Computed values

formula & space group & case & functional & result & experiment \\
\hline
AgBiP2S6 & P-1 & - & optB88-vdW & computed direct gap E$_g$^dir 1.30 eV & band gap = 1.7 eV (powder, 295 K, diffuse reflectance) \\
CuSCN & Pbca & - & DFT (PBE) & formation energy from the elements 0.18 eV per atom & - \\
galena (PbS) & Fm-3m & - & OFR2 & compressional wave velocity v$_p$ 3.70 km/s; shear wave velocity 2.07 km/s; T$_{Debye}$ 223 K & longitudinal speed of sound = 3.75 km/s (298 K), transverse speed of sound = 1910 m/s (NaCl type), Debye temperature = 225 K (NaCl type, calorimetric) \\
cubic ScF$_3$ & - & - & HSEsol & elastic modulus C$_{33}$ 269 GPa; elastic modulus C$_{44}$ 19.2 GPa; elastic modulus C$_{66}$ 19.2 GPa & - \\
spinel-type K$_2$Hg(CN)$_4$ & - & - & rVV10 & lattice parameter a 12.773 Å & a = 12.76 Å (spinel) \\
cubic vacancy-ordered double perovskite Rb$_2$TeI$_6$ & - & r2SCAN+rVV10 optimized structure & G0W0@r2SCAN & computed energy gap 2.15 eV & Rb2TeI6 (P4/mnc): optical gap = 1.43 eV (optical) \\
orthorhombic CaZrO$_3$ & - & - & rVV10 & V/N 13.2 Å^3/atom & volume = 12.87 Å³/atom (diffraction) \\
Ta$_4$AlC$_3$ MAX phase & - & - & r2SCANh & elastic modulus C$_{33}$ 462 GPa; elastic modulus C$_{44}$ 145 GPa; elastic modulus C$_{66}$ 177 GPa & - \\